Task: estimate the PBEsol result for Zr3TiS8 (P1).
Answer: volume 19.2 Å^3/atom

As measured, unstrained AgC2N3 (Pnma) has a volume of 14.53 Å³/atom (diffraction).
Task: estimate the PBEsol result for AgC2N3 (#62) (ε_biax = +1% in the (001) plane).
Answer: volume 15.5 Å^3/atom